ordered Sr₂Ge₀.₅Sn₀.₅ in #166 was studied in HSE06 hybrid DFT, where its computed direct band gap equals 0.811 eV. Experimentally, unstrained SnO2 (P42/mnm) has a band gap of 3.6 eV (300 K, optical). rutile tin(IV) oxide (biaxially strained by -3.6% in the (100) plane, cell otherwise fixed) was studied in DFT-LDA, where its computed direct band gap equals 2.029 eV. the strontium zinc phosphide Sr₃Zn₂P₄ in #12 (constrained to the Ba₃Zn₂P₄ lattice) was studied in HSE06 hybrid DFT, where its computed direct band gap equals 0.527 eV. Within vdW-DF3-opt2, the lead tin telluride PbSn₃Te₄ in #65 (remark: doubtful: the gap is so narrow that the bands may be crossed or inverted) is found to have a computed direct band gap of 0.031 eV. Cu₂ZnGeTe₄ in #82 (under uniaxial strain of +2% in the [100] direction, other dimensions fixed) was studied in HISS+SOC, where its computed direct band gap equals 0.920 eV, its strain energy per atom equals 2.555 meV/atom and its tension-positive uniaxial stress equals 1.489 GPa. Within r2SCAN meta-GGA, CdZn₄S₃Se₂ in #160 is found to have a computed direct band gap of 1.736 eV. Within MN15-L, wurtzite Si₀.₅Ge₀.₅ in #186 (+1.2% shear deformation between [112̄0] and [0001]) is found to have a computed direct band gap of 1.223 eV. Within HISS, the potassium strontium rhodium fluoride KSrRhF₆ in #149 is found to have a computed direct band gap of 5.951 eV, a G_VRH of 21.45 GPa, a polycrystalline Young's modulus (Hill) of 56.98 GPa, an elastic stiffness constant C11 of 89.22 GPa, an elastic stiffness constant C12 of 51.99 GPa and an elastic stiffness constant C13 of 43.13 GPa. Within GW (G0W0 from HSE06), ordered AlP₀.₅Sb₀.₅ in #8 is found to have a computed direct band gap of 1.808 eV. Rb₂SF₄Cl₂ in #87 was studied in mBEEF, where its computed direct band gap equals 2.129 eV. Within DD-RSH-CAM, rhombohedral molybdenum(IV) sulfide is found to have a computed direct band gap of 2.188 eV. In₂Ga₂AsP₂Sb in #3 ((100) biaxial strain, ε = -2%) was studied in HISS, where its computed direct band gap equals 1.058 eV, its strain energy per atom equals 7.403 meV/atom and its ⟨σ∥⟩ (tension positive) equals -2.412 GPa. Within HSE12s, LuInW2O8 in P-3m1 is found to have a computed direct band gap of 5.254 eV. ScCdAlO4 in R3m was studied in HSE12s, where its computed direct band gap equals 3.996 eV. InGa₄P₃As₂ in #160 (uniaxially strained by +1% along [112̄0]) was studied in HSE06 hybrid DFT, where its computed direct band gap equals 1.528 eV, its strain energy per atom equals 0.846 meV/atom and its tension-positive uniaxial stress equals 1.204 GPa. the lead cadmium sulfide PbCd₃S₄ in #8 (constrained to the PbCd₃Se₄ lattice) was studied in HSE06 hybrid DFT, where its computed direct band gap equals 2.339 eV. Within HSE06 hybrid DFT, the magnesium zinc oxide Mg₅ZnO₆ in #123 ((001) biaxial strain, ε = +3%) is found to have a computed direct band gap of 5.263 eV. Within mTASK, AgMg2GaS4 in I-42m is found to have a computed direct band gap of 4.015 eV. the zirconium titanium platinum silicide ZrTiPt₂Si₂ in #115 ((001) biaxial strain, ε = -3%) was studied in sX-LDA, where its computed direct band gap equals 1.125 eV, its strain energy per atom equals 23.54 meV/atom and its ⟨σ∥⟩ (tension positive) equals -7.098 GPa. Within vdW-DF2, the cadmium tin zinc telluride CdSnZn₂Te₄ in #82 is found to have a computed direct band gap of 1.192 eV. Within DFT (PBEsol), the hafnium tin oxide HfSnO₄ in #14 is found to have a computed direct band gap of 2.546 eV. Within DFT (PBEsol), Na3In3SeS5 in P31m (at 0.5 GPa) is found to have a computed direct band gap of 1.856 eV. Within HSE06 hybrid DFT, K2Ag2ThS4 in C2/m is found to have a computed direct band gap of 2.393 eV. When unstrained InS (orthorhombic, Pnnm) is measured, the smallest direct gap is 2.58 eV (single crystal, 10 K, optical absorption). InS in Pnnm (+0.5% biaxial strain in the (001) plane) was studied in B1WC, where its computed direct band gap equals 2.601 eV. Measurements on ZnP2 (P41212) find a smallest direct gap of 2.46 eV (optical spectra). Within HSE06 hybrid DFT, ZnP2 in Pna21 is found to have a computed direct band gap of 2.580 eV. Within TASK, the cesium lanthanum lead fluoride CsLaPbF₆ in #143 is found to have a computed direct band gap of 7.001 eV. When Te (P3121) is measured, the band gap is 0.33 eV (298 K). Within CAM-B3LYP, tellurium (Te) in #148 is found to have a computed direct band gap of 3.539 eV. B₂NP in #160 (biaxially strained by +4.5% in the (101̄0) plane, cell otherwise fixed) was studied in QSGW, where its computed direct band gap equals 1.975 eV. TiSi₃O₈ in #81 (constrained to the GeSi₃O₈ lattice) was studied in HISS, where its computed direct band gap equals 7.517 eV. Within HLE17, the calcium aluminum gallium telluride Ca₂Al₃GaTe₈ in #6 is found to have a computed direct band gap of 1.639 eV. As measured, HfO2 (phase not stated) at ambient pressure has a smallest direct gap of 5.9 eV. Within TASK, hafnium dioxide (HfO₂) in #29 (pressurized to 10 GPa) is found to have a computed direct band gap of 5.974 eV. elemental fluorine (F) in #64 (pressurized to 1 GPa) was studied in DD-r2SCANH, where its computed direct band gap equals 12.53 eV.